Calculated properties

Crystal  Symmetry  expt.  Theory  Volume [Å3/atom]
Sc2AlN3  C2/m  -  LDA  10.0
Li4Mg4As3P  P-43m  -  PBEsol  19.0
zinc-blende ScN  F-43m  ScN (Fm-3m): volume 10.94 Å³/atom (diffraction)  PBE  14.7
TaBiInSbO8  Cm, no. 8  -  PBE  14.2
ThSc  P4/mmm  -  LDA  26.3
ordered W0.25Mo0.75TeS0.25Se0.75  Pm, no. 6  -  r2SCAN+rVV10  23.3
ordered Mg0.6Zn0.4O  Immm, no. 71  -  r2SCAN  9.5
rock-salt AlAs  Fm-3m, no. 225  AlAs (F-43m): volume 22.67 Å³/atom (diffraction)  PBEsol  18.0
Cr2BiAgO8  I-4, no. 82  volume 12.94 Å³/atom (diffraction)  PBEsol+U  12.4
ordered In0.5Ga0.5S0.375Se0.625  Pm, no. 6  -  r2SCAN+rVV10  26.0
ordered Hg0.5Zn0.5Te  P-4m2, no. 115  -  PBE  32.8
CaGa2C2  P2/m  -  PET-OMat-S (machine-learned potential)  14.9
Li4ClF3  Pm-3m, no. 221  -  PBEsol  10.5
ordered Mg0.25Cd0.25Zn0.5O  Amm2, no. 38  -  PET-OMat-S (machine-learned potential)  14.0
ScInSiGeO7  P1  -  r2SCAN  12.2
Pt2Pd4GeSi2  Amm2  -  SevenNet-l3i5 (machine-learned potential)  15.0